Computed values

- La4Cu3Ge in Pmm2, +2.4% biaxial strain in the (001) plane, other dimensions held: PET-MAD-S 1.6 (machine-learned potential) energy difference ΔE with respect to the unstrained lattice 11.27 meV/atom, average in-plane stress (tensile positive) 2.926 GPa
- Al2SSe2 in Cc: WC (remark: doubtful: it includes the strain energy of another functional's geometry) E_f -0.9 eV per atom
- LuFeNO in P4/mmm: r²SCAN (remark: without LO-TO splitting) maximum zone-center phonon frequency (no LO-TO splitting) 556 1/cm
- MgZr in P4/nmm: PBEsol+SOC DOS within ~0.2 eV of E_F 0.662 states/eV per atom, mean magnitude of the group velocity on the Fermi surface 4.186 10⁵ m/s
- K2VCl3F in Immm: PBEsol+SOC (remark: not the ground state) highest spin moment of any atom 2.609 μB, highest atom-resolved orbital moment m_L in absolute value 0.050 μB
- 2H-molybdenum(IV) telluride, -2% biaxial strain in the (0001) plane: DD-r²SCANH theoretical smallest valence-to-conduction band gap at the same k-point 1.526 eV; vs experiment: unstrained MoTe2 (P63/mmc): smallest direct gap = 1.03 eV (room-temperature photoluminescence)
- CaAg4P2 in Cmmm, -0.8% biaxial strain in the (001) plane: r²SCAN a 4.104 angstrom, b lattice parameter 14.96 angstrom, unit-cell edge length c 4.157 angstrom, theoretical density 6.941 g/cm³, average nearest-neighbor distance 2.572 angstrom, minimum first-shell distance around Ag 2.593 angstrom
- LiScAuIn in F-43m: PBEsol E_f -0.7 eV per atom
- Li3TaO4 in C2/m, -1% biaxial strain in the (001) plane: HSE06 theoretical VBM–CBM gap 4.0 eV; vs experiment: unstrained Li3TaO4 (alloy, Fm-3m): band gap = 4.65 eV
- LiBaAs in P63/mmc: GW (G₀W₀@HSE06) theoretical VBM–CBM gap 1.8 eV
- InAl2P2Bi in Cm: PBEsol bulk modulus K 63 GPa
- LaAuPd2 in R3m: r²SCAN theoretical VBM–CBM gap 0.0 eV
- ZrNiCuIn in F-43m: PET-OMat-S (machine-learned potential) bulk modulus K 126 GPa
- RbKZnO2 in I4mm: HSE06 theoretical smallest valence-to-conduction band gap at the same k-point 3.329 eV
- Zr2As in P4/nmm: MACE-MPA-0 (machine-learned potential) (remark: without LO-TO splitting) maximum zone-center phonon frequency (no LO-TO splitting) 268 1/cm
- ScHf2N2 in Immm: r²SCAN-L DOS within ~0.2 eV of E_F 0.475 states/eV per atom